crystal, symmetry, system, theory, remark, computed band-gap energy [eV], observed
InSiTe3, "P-31m, #162", -1.6% uniaxial strain along [1-100], r2SCAN, -, 0.70, -
CuAu-ordered GaAlN2, P-4m2, -, HSE06, -, 4.18, -
Sr2Ge, Fm-3m, "-1.5% uniaxial strain along [111], other dimensions held", MN12-SX, -, 0.77, -
Ga4In, "C2/m, #12", -, BLYP, doubtful: it relaxed to a cell whose proportions differ from the given one's by over 8%, 0.00, -
Sb2Se2Te, "R-3m, #166", -, HSE06+D3(BJ), -, 0.44, -
Pb3SnS4, C2/m, -0.75% biaxial strain in the (001) plane, r2SCAN, -, 0.20, -
Ba3Ti2S6, "I4/mmm, #139", +1% biaxial strain in the (001) plane, r2SCAN, -, 0.00, -
Ta9Sn2Pb, "C2/m, #12", -, HSE06, -, 0.00, -
gamma-titanium aluminide, "P4/mmm, #123", -2% uniaxial strain along [001], HSE06, -, 0.00, "unstrained TiAl (phase not stated): band gap 0 eV (metallic, no gap)"
Hf2TiSiO8, "I-4m2, #119", -, HSE06, -, 5.47, -
silver aluminum sulfide, "P42/m, #84", -, HSE06, -, 4.07, "AgAlS2 (I-42d): band gap 3.13 eV (single crystal, room-temperature gap)"
BaLa2O2, I4/mmm, on the lattice of BaY2O2, HSE06, -, 0.00, -
TaTiSi4, "F222, #22", -, SCAN+rVV10, -, 0.00, -
InAl5P3Sb3, P3m1, -, HSE06, -, 0.30, -
MnZn3N, P4/mmm, -, HSE06, -, 0.00, -
LuVN2, P63/mmc, -, HISS, -, 0.00, -